PBEsol predicts that a (010) film of ZrSiN2F2 (about 7 Å thick (on the ordered crystal's own axes)) has an IP of 5.94 eV.
PBE+D3(BJ) predicts that BiCsO3 (Pm-3m, no. 221) has an average volume per atom of 17.4 A^3/atom.
PBEsol gives a (110)-oriented diamond-cubic germanium surface (6.0 Å film, hydrogen-capped) an E_surf with the bulk solid and H2 molecules as reference states of 0.367 J m⁻².
PBE gives AuAg3As4O12 (C2, no. 5) (remark: doubtful: the cell and its end members may not have kept one structure) a ΔH_mix relative to AgAsO3 (C2/c) and AuAsO3 (C2/c) of 2.175 meV atom⁻¹.
HSEsol predicts that Fe2AsI (P4mm, no. 99) has a maximum spin magnetic moment on a single atom of 3.044 Bohr magnetons.
LDA predicts that a Sn substitutional on Ga (Sn_Ga) in Ga2S2Te (I41md, no. 109) (1 in 12) has a theoretical largest spacing between adjacent energy levels near the Fermi level of 0.640 eV and a theoretical energy gap between occupied and unoccupied states of 0.000 eV.
rev-vdW-DF2 predicts that a free-standing 2D crystal of GeSb2SeTe3 (R3m, no. 160) (1 layer) has a hole effective mass m_h* harmonically averaged over directions of 0.770 m_0.
r2SCAN+rVV10 gives the neutral S self-interstitial (S_i) in ordered MoS0.5Se1.5 (P3m1, no. 156) (24-atom cell, from the pure elements) (remark: doubtful: it includes the strain energy of another functional's geometry) a defect formation enthalpy ΔH_f of 3.21 eV.
PBEsol predicts that ZnTlY3P4 (P-43m, no. 215) has an average volume per atom of 29.0 A^3/atom.
HSE03 gives a neutral missing Mg atom (v_Mg) (site 3 of 4) in ordered MgSe0.25Te0.75 (P3m1, no. 156) (under -1% of biaxial strain in the (0001) plane (on the ordered crystal's own axes), 32-atom cell) a theoretical largest spacing between adjacent energy levels near the Fermi level of 2.758 eV, a theoretical energy gap between occupied and unoccupied states of 0.000 eV and a maximum spin magnetic moment on a single atom of 0.316 Bohr magnetons.
optB88-vdW gives ordered Hf0.25Ti0.75N (C2/m, no. 12) an average volume per atom of 10.1 A^3/atom.
PBE predicts that a neutral missing Lu atom (v_Lu) in Ru2LuSi2 (I4/mmm, no. 139) (25-atom cell) has an average outward movement of the atoms coordinating the defect site of 0.002 Å and a largest displacement magnitude among host-lattice atoms of 0.023 Å.
HSE06 predicts that a (001) surface slab of TiO2 (titania) (about 14 Å thick, with Se for the outermost O) has a theoretical min. direct gap of 2.907 eV.
r2SCAN predicts that Nb3C2 (P4/mbm, no. 127) has a formation energy from the elements of -0.29 eV atom⁻¹.
r2SCAN predicts that a Ti substitutional on Sn (Ti_Sn) in SnMg2SiO6 (R3, no. 146) (1 in 4) has a theoretical largest spacing between adjacent energy levels near the Fermi level of 4.040 eV and a theoretical energy gap between occupied and unoccupied states of 4.040 eV.
PBEsol gives the (010) surface plane of LaTaO4 (lanthanum tantalate) (Cmc21, no. 36) (14.7 Å film) a surface energy per unit area of 0.76 J m⁻².
rev-vdW-DF2 predicts that CsSrBr3 (cesium strontium bromide) (Cm, no. 8) (remark: doubtful) has a formation energy from the elements of -2.27 eV atom⁻¹.
r2SCAN gives the (100) surface of Cd2SSe (Pmn21) (8.4 Å film) an IP of 6.13 eV.
r2SCAN gives a neutral O vacancy (next to 1 Hf, 1 Ta and 2 Zr) in HfZrTa2O8 (Pm) (24-atom cell) an average outward movement of the atoms coordinating the defect site of -0.080 Å and a largest displacement magnitude among host-lattice atoms of 0.192 Å.
LDA gives Zn substituting for Al in Heusler TiRu2Al (Fm-3m) (1 in 8) (remark: doubtful) a mean density of states in a window of roughly ±0.4 eV centred on E_F of 0.751 states/eV per atom.
revPBE predicts that a (001)-oriented PdCoSi2 surface (P21, no. 4) (4.6 Å film) has a mean density of states in a window of roughly ±0.2 eV centred on E_F of 0.522 states/eV per atom.
AM05 gives a neutral missing Ba atom (v_Ba) in BaS2 (barium disulfide) (C2/c, no. 15) (24-atom cell) (remark: doubtful: the moment doesn't fit the electron count, so bands are partly filled on this k-mesh) a theoretical largest spacing between adjacent energy levels near the Fermi level of 1.387 eV and a theoretical energy gap between occupied and unoccupied states of 0.000 eV. When BaS2 (C2/c) is measured, the band gap is 2.7 eV (film, 295 K, optical transmission).
PBE+D3(BJ) predicts that LaBa2SbO6 (C2/m, no. 12) has a conduction-band effective mass of 0.52 m_0.
r2SCAN+D3(BJ) gives InSb2S4Cl (C2/m) a theoretical band gap of 1.78 eV. When InSb2S4Cl (C2/m) is measured, the band gap is 1.8 eV (UV-vis diffuse reflectance).
PET-OMAD-S (machine-learned potential) predicts that Cs5ClBr4 (I4/m) has an average volume per atom of 45.3 A^3/atom.
PBEsol gives the (010) surface of monoclinic NaOH (P21/m) (6.7 Å film) a surface energy per unit area of 0.41 J m⁻².
PBE gives a Cl substitutional on S (Cl_S) in zirconium carbosulfide MAX phase (25% Cl) a mean density of states in a window of roughly ±0.4 eV centred on E_F of 0.306 states/eV per atom.
PBE gives a neutral missing O atom (v_O) (site 3 of 6) in Al2GaInO6 (Cm, no. 8) (30-atom cell, from the pure elements) a defect formation enthalpy ΔH_f of 3.68 eV.
PBEsol gives the (111) surface plane of Cu (copper) (Fm-3m, no. 225) (10.3 Å film) a surface energy per unit area of 1.62 J m⁻². Experimentally, Cu (Fm-3m) has a mean surface energy of 1.65 J/m² (solid-vapour).
PBE gives the (100) surface plane of HgTe (mercuric telluride) (I-4m2, no. 119) (14.7 Å film) an electron work function of 4.43 eV. When HgTe (F-43m) is measured, the work function is 5.9 eV.
EAM (force field) predicts that a (010)-oriented Cu5Ni surface (C2/m, no. 12) (3.6 Å film) has a surface energy per unit area of 1.64 J m⁻².
PBEsol predicts that a Be substitutional on Al (Be_Al) (site 3 of 3) in ordered Ga0.5Al0.5As (P3m1, no. 156) (1 in 12) (remark: doubtful: it includes the strain energy of another functional's geometry) has a substitution energy of 1.00 eV.